First-principles data

Compound	Symmetry	Case	Functional	Remark	Result	lab value
MoTaSi2C4	P3m1	-	SCAN	-	electronic DOS in a window of about ±0.2 eV centered on the Fermi energy 0.398 states/eV per atom	-
B1 ZnO	-	uniaxially strained by +1.5% along [001]	PET-OMat-S (machine-learned potential)	-	strain-induced change in total energy 0.606 meV per atom; uniaxial stress (tension positive) 1.305 GPa	-
Zn4GeSb3	Pm-3m	on the lattice of Au4GeSb3	HSE06	-	theoretical energy band gap 0.00 eV	-
ZnPd2Ni4W	P-4m2	-	PBEsol	-	electronic DOS in a window of about ±0.2 eV centered on the Fermi energy 0.298 states/eV per atom	-
C32H22CuN8O4S4	P1	at 2 GPa	HSE06+D3(BJ)	doubtful: the cell isn't fully relaxed	me* 2.78 m_0	-
V2MnPd9	P4/mmm	on the lattice of Nb2MnPd9	PBEsol	-	B0 158 GPa	-
fluorite-type SiO2	Fm-3m	-	HSE06	-	atomic volume 7.6 Å³/atom	SiO2 (P3121): volume 12.58 Å³/atom (diffraction)
hexagonal LiO	P63/mmc	+0.75% uniaxial strain along [1-100]	r2SCAN	-	theoretical direct gap Eg,dir 2.778 eV	unstrained LiO (P63/mmc): optical gap 3.0 eV (powder, 295 K, UV/Vis diffuse reflectance)
Sn2NbSSe5	P3m1	-	r²SCAN+D3(BJ)	-	electronic DOS in a window of about ±0.2 eV centered on the Fermi energy 0.275 states/eV per atom	-
Pt3VSe6Te2	P3m1	-	LDA	-	spin polarization near the Fermi level 45.37 %; largest atomic spin magnetic moment 1.515 μ_B	-
In4Ag	I41/a	-	PET-OMat-S (machine-learned potential)	-	G_VRH 4.77 GPa; Hill Young's modulus EH 13.74 GPa; elastic stiffness constant C11 46.09 GPa; elastic stiffness constant C12 30.76 GPa; elastic stiffness constant C13 32.81 GPa; elastic stiffness constant C33 51.76 GPa	-
Ta4Pt5Pd	P4/mmm	-	HISS+SOC	-	electronic DOS in a window of about ±0.2 eV centered on the Fermi energy 0.451 states/eV per atom	-
ZnAg4Sc5	P4/mmm	uniaxially strained by -1.5% along [110]	r2SCAN	-	atomic volume 19.5 Å³/atom	-
V8Zn	I4/mmm	-	PET-OMat-S (machine-learned potential)	-	G_VRH 33.81 GPa; Hill Young's modulus EH 94.79 GPa; elastic stiffness constant C11 207.5 GPa; elastic stiffness constant C12 139.6 GPa; elastic stiffness constant C13 133.2 GPa; elastic stiffness constant C33 224.1 GPa	-
NbCrN	P4/nmm	+0.8% biaxial strain in the (100) plane	r2SCAN	-	c-axis lattice parameter 7.418 angstrom; mass density 7.852 g cm⁻³; mean nearest-neighbor separation 2.089 angstrom; shortest N–neighbor distance in the first coordination shell 2.058 angstrom; longest N bond length in the first coordination shell 2.353 angstrom; strain along the (100) plane normal -0.525 %	unstrained NbCrN (P4/nmm): a = 3.029, c = 7.36 Å (powder X-ray diffraction)
MoPd3Si5	P3m1	-	PBEsol	-	atomic volume 15.9 Å³/atom	-
Pd5MnIn4	P4/mmm	-	r2SCAN	not the ground state	electronic DOS in a window of about ±0.2 eV centered on the Fermi energy 0.364 states/eV per atom; spin polarization near the Fermi level -5.58 %; G_VRH 33.44 GPa; Hill Young's modulus EH 92.60 GPa; elastic stiffness constant C11 152.8 GPa; elastic stiffness constant C12 123.1 GPa	-
Al3GaAs4	R3m	-	PBEsol	-	theoretical energy band gap 1.16 eV	Ga0.25Al0.75As (alloy, F-43m): band gap 2.0 eV (300 K, indirect, Schottky barrier photoresponse)
MnAgF3	Pm-3m	-	LDA (VWN)	-	magnetic moment per atom 0.95 μB/atom	-
Ru6Ti2C	Fm-3m	-	LAK	-	optical reflectivity at a wavelength of 589 nm 60.36 %; index of refraction at 589 nm 6.069; extinction coefficient at 589 nm 3.357; index of refraction at 193 nm 1.374; extinction coefficient at 193 nm 2.384	-
SnGeO4	P21/c	-	PBEsol	-	atomic volume 10.8 Å³/atom	-
C7H3F2Sb	P21/m	-	PET-MAD-S 1.6+D3(BJ) (machine-learned potential)	-	atomic volume 12.9 Å³/atom	-
wolframite-type VInO4	-	ε_biax = +2% in the (100) plane, all other strains zero	PBE0	-	theoretical energy band gap 3.63 eV	-
YNaSSe	R3m	[0001]–[1-100] shear strain: +3%	HSE06	-	strong optical absorption onset E_onset at 10 μm⁻¹ 3.945 eV; optical reflectivity at a wavelength of 589 nm 16.36 %; index of refraction at 589 nm 2.359; extinction coefficient at 589 nm 0.000; index of refraction at 193 nm 2.592; extinction coefficient at 193 nm 1.143	-
Bi2PbS4	R-3m	-1% (0001) biaxial strain	r²SCAN+rVV10	-	strain along the (0001) plane normal 1.075 %	-
Sc5Ge3	P63/mcm	-1.5% (0001) biaxial strain	r2SCAN	-	strain along the (0001) plane normal 0.743 %	-
InCu6Pt	P-6m2	-	PET-OMat-S (machine-learned potential)	-	atomic volume 13.5 Å³/atom	-
AuVS2	R-3m	-	PET-MAD-S 1.6 (machine-learned potential)	-	lowest zone-center optical phonon frequency (negative if imaginary) 86.19 cm^-1	-
PtFe3Mn	I4mm	-	PBEsol	-	cell length a 2.859 angstrom; c-axis lattice parameter 14.93 angstrom; mass density 11.36 g cm⁻³; mean nearest-neighbor separation 2.478 angstrom	-
double perovskite PtZnLa2O6	-	-	TM	doubtful	me* 1.25 m_0	-
Ta3B4	Immm	[100]–[001] shear strain: +1.5%	PBEsol	-	theoretical energy band gap 0.00 eV	-
rhombohedral UGd6O12	-	-	HISS	-	magnetic moment per atom 2.21 μB/atom	-